Computed values

| compound | space group | functional | volume [Å³/atom] | lab value |
|---|---|---|---|---|
| SrBiO2Br | P21/m | PBEsol | 22.6 | SrBiO2Br (Cmcm): volume 20.88 Å³/atom (diffraction) |
| Cr₃TiTe₈ | R3̄m | r2SCAN+rVV10 | 27.1 | - |
| Ni₂SnSeS₂ | C2/m | SevenNet-l3i5 (machine-learned potential) | 19.2 | - |
| 1T-hafnium diselenide | P3̄m1 | r2SCAN+D3(BJ) | 25.1 | - |
| Hf₄KCs₃Te₈ | R3m | BEEF-vdW | 34.6 | - |
| Li2HfBr6 | P-31m | SevenNet-0+D3(BJ) (machine-learned potential) | 25.7 | - |
| β-zinc orthoarsenite | - | r2SCAN | 15.4 | volume 15.22 Å³/atom (120 K, diffraction) |
| MgCaNa₂Br₆ | R3 | HSE06 | 29.4 | - |